DFT results

VPt2S2Se4 (space group P-3m1), spins antiparallel between neighbouring (0001) planes | TM | net moment 0.00 μB/atom
In6WO12 (space group R-3), +2.4% uniaxial strain along [0001] | TPSS | volume 12.7 Å³/atom; vs observed: unstrained In6WO12 (R-3): volume = 12.19 Å³/atom (diffraction)
Co2PdPtFe8 (space group C2/m) | GGA-PBEsol | volume 11.9 Å³/atom
YbPt (space group Pm-3m) | HSE06 hybrid DFT (remark: doubtful) | calculated smallest direct gap 0.545 eV
Zr3SnN (space group Cmcm) | DFT-LDA | calculated band gap 0.00 eV
SiGe7 (space group P-4m2), -3% [001] uniaxial strain | MACE-MPA-0 (machine-learned potential) | volume 22.7 Å³/atom
Mn2CoSi (space group F-43m) | r2SCAN+rVV10 | density of states within about 0.2 eV of the Fermi level 0.823 states/eV per atom | mean Fermi velocity 3.084 10⁵ m/s | spin polarisation near the Fermi level -55.20 % | largest spin moment on one atom 3.587 μB
V6GeSi (space group Pm-3), under 6 GPa pressure | PET-OMat-S (machine-learned potential) | volume 12.8 Å³/atom
ZrTi4Ir (space group C2/m), +1.5% biaxial strain in the (001) plane | GGA-PBEsol | density of states within about 0.2 eV of the Fermi level 1.215 states/eV per atom | energy relative to the unstrained cell 4.638 meV/atom | mean in-plane stress, positive in tension 3.349 GPa
Cu3Au-type Pd3Sn, biaxial ε∥ = -1%, (001) plane | r2SCAN meta-GGA | energy relative to the unstrained cell 2.346 meV/atom | mean in-plane stress, positive in tension -2.238 GPa
MgC2 (space group P42/mnm) | GGA-PBEsol | median energy of the optical transitions 6.369 eV
LaRuC2 (space group Cmcm) | vdW-DF (remark: doubtful: it includes the strain energy of another functional's geometry) | energy of formation -0.28 eV/atom
Ta2VSiC4 (space group P3m1) | GGA-PBEsol | lowest optical phonon at the zone centre (negative if imaginary) 65.90 cm⁻¹
ScGa2Sb3As6 (space group P3m1) | r2SCAN-L | density of states within about 0.4 eV of the Fermi level 0.348 states/eV per atom
C7H10O5 (space group P1) | r2SCAN+rVV10 (remark: doubtful) | hole mass (harmonic mean over directions) 6.848 m_e
MgMn2GeO6 (space group R3) | r2SCAN meta-GGA | net moment 0.20 μB/atom